DFT results

Compound, Symmetry, System, Functional, Remark, Calculated bandgap [eV], measured
hexagonal CO2, "P6222, #180", -, GLLB-SC, -, 9.77, -
tetragonal intermetallic NiCu2AuSn2, "I4mm, #107", constrained to the AgCu2AuSn2 lattice, DFT-PBEsol, -, 0.00, -
hexagonal MoSeTe, "P-6m2, #187", "+2.25% uniaxial deformation along [1-100], cell otherwise fixed", PBE+D3(BJ), -, 0.41, -
Ti2Te3S, -, "isolated sheet, in-plane strain: -1.5%, biaxial", WC, -, 0.00, -
hexagonal WS2 (tungsten sulfide), "P63/mmc, #194", ε_biax = +1.2% in the (0001) plane, hybrid DFT (HSE06), -, 1.36, unstrained WS2 (P63/mmc): band gap = 1.49 eV (scanning tunnelling spectroscopy)
trigonal Sn3N4 (tin nitride), "P31c, #159", -, HSE06@PBE, -, 1.44, "Sn3N4 (Fd-3m): band gap = 1.6 eV (powder, soft X-ray absorption and emission spectroscopy)"
hexagonal GeSi2C3, "P63mc, #186", ε_biax = -2.4% in the (11-20) plane, DFT-PBE, -, 1.57, -
monoclinic AgGaCl2Br2, "C2/m, #12", -, HSE06@PBE, -, 2.34, -
cubic perovskite AgMgF3, -, -, HSE06@PBE, -, 4.08, -
tetragonal AlAsO4, "I-4, #82", uniaxial strain ∥ [001]: -1%, GW (G0W0 from PBE), -, 7.68, -
TiMoH, Cm, -2.4% biaxial strain in the (100) plane, PBE+D2, -, 0.00, -
monoclinic Sc7GaN8 (scandium gallium nitride), "P2/m, #10", -, HSEsol, -, 1.19, -
trigonal Al3As2Sb, "P3m1, #156", "ε_biax = -4.5% in the (11-20) plane, all other strains zero", DFT-PBE, -, 0.25, -
rhombohedral GeSb2S4, "R-3m, #166", ε_biax = +1% in the (0001) plane, r²SCAN+rVV10, -, 0.00, -
rhombohedral Sc2LaAlO6 (scandium lanthanum aluminum oxide), "R3, #146", under 3 GPa, DFT-PBE, -, 4.24, -
monoclinic Ge2SSe3, "C2, #5", ε_biax = -1% in the (100) plane, DFT-PBE, -, 1.71, -
monoclinic Bi4Sb2Te9, "C2/m, #12", uniaxial strain ∥ [010]: -3%, B3LYP, -, 0.67, -
wurtzite GaN, P63mc, +5.4% shear strain between [0001] and [11-20], HSE06@PBE, -, 2.76, "unstrained GaN (2H, P63mc): band gap = 3.39 eV (300 K)"
hexagonal LaZn3PAs2, "P-6m2, #187", constrained to the YZn3PAs2 lattice, DFT-PBE, doubtful: the gap is so narrow that the bands may be crossed or inverted, 0.10, -
low cristobalite (SiO2), -, -, HSE06@PBE, -, 7.53, SiO2 (amorphous): band gap = 8.9 eV (approximate)
monoclinic intermetallic Ag2Cu3InSn2, "Pm, #6", -, TPSS, -, 0.00, -
tetragonal PbZrO3 (lead zirconium oxide), "P4mm, #99", -, HSE06@PBE, -, 3.22, -
tetragonal intermetallic RuNi, "P4/mmm, #123", sheared by +3% between the [001] and [100] axes, DFT (r2SCAN), -, 0.00, -
monoclinic Co2GeSi, "P21, #4", -, PBE0, "doubtful: the step to a band edge, which was taken from another method's bands, may not hold here", 0.65, -